First-principles data

Formula & Symmetry & System & Theory & Volume per atom [A^3/atom] & experimental value \\
\hline
rocksalt SrO & - & uniaxial strain ε = +1.5% along [001] & DFT (PBEsol) & 17.0 & unstrained SrO (Fm-3m): volume 14.99 Å³/atom (diffraction) \\
C$_{2}$FNO & P$\bar{1}$ & - & rVV10 & 14.6 & - \\
VCr2 & Fd-3m & - & MACE-MPA-0 (machine-learned potential) & 12.6 & - \\
ZrGaSi & P$\bar{6}$m2 & - & HISS & 16.9 & - \\
InAl2P3 & Cc & - & PET-OMAD-S (machine-learned potential) & 21.9 & - \\
Rb2AcBiS4 & P2/m & at 4 GPa & hybrid DFT (HSE06) & 28.3 & - \\
GeSbSe$_{3}$ & R$\bar{3}$ & - & DFT-LDA & 25.2 & - \\
TaNbInC & P$\bar{6}$m2 & - & rev-vdW-DF2 & 15.7 & - \\
In$_{2}$BNP$_{2}$ & Cm & uniaxial strain ε = -1.5% along [001] & MACE-MPA-0 (machine-learned potential) & 17.3 & - \\
PdGeTe & Pmn2$_{1}$ & - & WC & 21.3 & - \\
MnAs$_{2}$ & Pnnm & - & DFT (PBEsol) & 15.3 & - \\
CaAu$_{2}$GaAl & I$\bar{4}$m2 & - & r2SCAN+SOC & 20.1 & - \\
Y$_{2}$O$_{3}$ & Pbcn & under 5 GPa pressure & SevenNet-l3i5 (machine-learned potential) & 14.0 & Y2O3 (Ia-3) at ambient pressure: volume 14.81 Å³/atom (diffraction) \\
Mn$_{2}$NiPt$_{9}$ & P$\bar{3}$m1 & - & DFT (PBEsol) & 14.3 & - \\
β-cristobalite-type GeO$_{2}$ & I$\bar{4}$2d & - & PET-MAD-S 1.6+D3(BJ) (machine-learned potential) & 15.6 & GeO2 (P42/mnm): volume 9.23 Å³/atom (diffraction) \\
PbBi$_{2}$ZrO$_{6}$ & R3 & - & DFT (r2SCAN) & 15.8 & - \\
rhombohedral GeTe & - & - & PET-MAD-S 1.6 (machine-learned potential) & 27.8 & GeTe (Fm-3m): volume 26.81 Å³/atom (diffraction) \\
SrMgCuGa & R3m & - & DFT (r2SCAN) & 24.4 & - \\
Ag$_{2}$Tl & Cm & - & PET-OMat-S (machine-learned potential) & 22.1 & - \\
orthorhombic CsPbBr3 & Pnma & -1.6% uniaxial strain along [010] & PET-MAD-S 1.6 (machine-learned potential) & 38.3 & unstrained CsPbBr3 (Pnma): volume 39.66 Å³/atom (293 K, diffraction) \\
Sc$_{2}$GeS$_{4}$ & C2/m & - & PET-MAD-S 1.6 (machine-learned potential) & 21.5 & - \\
wurtzite InAs & P63mc & -1% uniaxial strain along [11-20] & HISS & 27.7 & unstrained InAs (F-43m): volume 27.79 Å³/atom (diffraction) \\
Ba$_{2}$PdO$_{4}$ & Cmmm & - & DFT-LDA & 18.7 & - \\
Ru$_{2}$CoAl$_{4}$ & R$\bar{3}$m & uniaxial strain ε = +2% along [11$\bar{2}$0] & DFT (r2SCAN) & 14.2 & - \\